First-principles data

Task: estimate the LDA+U result for EuAgSF in P4/nmm.
Answer: calculated band gap 0.2 eV

Q: What does HSE06 give for AgSc3As2Se2 in P-4m2?
A: The calculated band gap is 1.9 eV.

Q: What does r²SCAN give for AuPbSb in F-43m?
A: The calculated band gap is 0.0 eV.

Task: estimate the DD-PBE0 result for RbScTe2 in P63/mmc (+1.6% biaxial strain parallel to (0001)).
Answer: calculated band gap 1.8 eV

Q: What does r²SCAN give for Ti2HgCl4 in C2/m (at a pressure of 2 GPa)?
A: The calculated band gap is 0.3 eV.

Task: estimate the PBEsol+D3(BJ) result for HgZnPb2Bi4 in I-4 (on the lattice of HgZnSn2Bi4).
Answer: calculated band gap 0.0 eV

Q: What does PBEsol give for Al4Ga in I4/m (fixed Al4Si cell)?
A: The calculated band gap is 0.0 eV.

Task: estimate the DD-r2SCANH result for rutile germanium dioxide.
Answer: calculated band gap 4.7 eV
As measured, it has a band gap of 4.68 eV (rutile, 10 K, optical absorption).

Q: What does HSE06 give for CaLaZn4 in F-43m?
A: The calculated band gap is 0.0 eV.

Q: What does PBEsol give for Ti2PdSb3 in P-4m2 (fixed Hf2PdSb3 cell)?
A: The calculated band gap is 0.0 eV.

Q: What does HSE06+D3(BJ) give for BiAlO3 in R-3 (fixed BiGaO3 cell)?
A: The calculated band gap is 4.1 eV.

Task: estimate the HSE06 result for c-boron arsenide.
Answer: calculated band gap 1.9 eV
In experiments on it, the band gap is 1.82 eV (cubic (zinc blende), single crystal, 300 K, UV-visible absorption).